DFT results

* Cu2Mg7O10 (C2/m), pH: 13: a Pourbaix diagram (r2SCAN+rVV10, with tabulated energies of ions and oxides) energy above the Pourbaix hull at pH = 13 and E = 1.6 V 0.10 eV/atom, mole fraction of constituent elements other than O and H leached or evolved as gas at 1.6 V, pH 13 0.0 %, Pilling–Bedworth ratio for the O-containing solids formed at pH 13 and 1.6 V 1.8